{"compound": "rutile SnO2", "space_group": "P42/mnm, tetragonal", "method": "revTPSS", "electron effective mass m* [m0]": 0.19, "lab value": "electron mass 0.24 m_e (rutile)"}
{"compound": "Ta3NbW3", "space_group": "Amm2", "method": "r2SCAN", "density of states within about 0.4 eV of the Fermi energy [states/eV per atom]": 0.801, "Ta4W3–Nb4W3 mixing energy (I4/mmm endmembers as reference) [meV/atom]": 0.199}
{"compound": "Mo2W4NbTa", "space_group": "P-4m2, tetragonal", "system": "W-site Zr (site 1 of 3), with 12.5% zirconium", "method": "PBEsol", "density of states within about 0.4 eV of the Fermi energy [states/eV per atom]": 0.560}
{"compound": "Zn3MgSe3Te(11-20) slab", "space_group": "R3m, rhombohedral", "system": "thickness t = 10.3 Å", "method": "HSE06", "calculated energy gap [eV]": 2.62}
{"compound": "MnSr2Te2F2", "space_group": "P-4m2, tetragonal", "system": "Mn-site Cr, 1/4 substitution", "method": "vdW-DF2", "remark": "doubtful: it includes the strain energy of another functional's geometry", "substitution energy [eV]": 0.77}
{"compound": "CaAl2O4", "space_group": "P21/m", "method": "HSE06", "lattice parameter a [Å]": 5.553, "lattice parameter b [Å]": 3.766, "c lattice constant [Å]": 7.057, "density [g/cm3]": 3.628, "avg. NN distance r_NN [Å]": 1.945, "lattice angle β of the conventional cell [°]": 101.4, "lab value": "a = 5.556, b = 3.763, c = 7.056 Å (on the paper's own axes); CaAl2O4 (orthorhombic): density 2.98 g/cm³ (single crystal)"}
{"compound": "IrLaCa2(100) slab", "space_group": "Pnma, orthorhombic", "system": "thickness t = 3.8 Å", "method": "PBEsol", "density of states within about 0.2 eV of the Fermi energy [states/eV per atom]": 0.671}
{"compound": "Cd3Ni(111) slab", "space_group": "Pm-3m, cubic", "system": "thickness t = 7.1 Å", "method": "r2SCAN", "remark": "doubtful", "density of states within about 0.2 eV of the Fermi energy [states/eV per atom]": 0.637}